First-principles data

| Crystal | Space group | Case | Functional | Calculated band gap [eV] | experimental value |
|---|---|---|---|---|---|
| zinc-blende InP | F-43m | - | LDA | 0.43 | band gap 1.35 eV (cubic (-43m)) |
| MgZnSe2 | R3m | - | HSE06@PBE | 2.47 | - |
| Li4CaN2 | I41/amd | - | HSEsol | 2.29 | - |
| YLuV2O8 | I-4 | - | PBE+U | 2.93 | - |
| GeSi5 | Imm2 | (010) slab, 11.6 Å film with H-terminated surfaces | PBE0@PBE | 2.19 | - |
| SnGeSeTe | R3m | - | revPBE | 0.45 | - |
| Sn2SiGe3 | P3m1 | (11-20) slab, 4.2 Å film with H-terminated surfaces | WC | 1.73 | - |
| titanium dioxide-II | Pbcn | (100) slab, 6.8-Å-thick slab | PBE0 | 4.94 | TiO2 (Pbcn): band gap 3.18 eV (powder, nanostructure, valence-loss EELS and UV-VIS diffuse reflectance) |
| L12 NaPb3 | - | (111) slab, 8.4-Å-thick slab | revPBE+D3(BJ) | 0.00 | bulk NaPb3 (cubic, Pm-3m): band gap 0 eV (a metal, no gap) |
| Ga2AlP2As | P3m1 | (11-20) slab, 5.9-Å-thick slab | HSE06@PBE | 1.13 | - |
| WMoSTe3 | C2/m | sheet, 2 layers | HSE | 1.37 | - |
| CdZnTe2 | I-42d | (110) slab, 8.9-Å-thick slab | PW91 | 1.65 | - |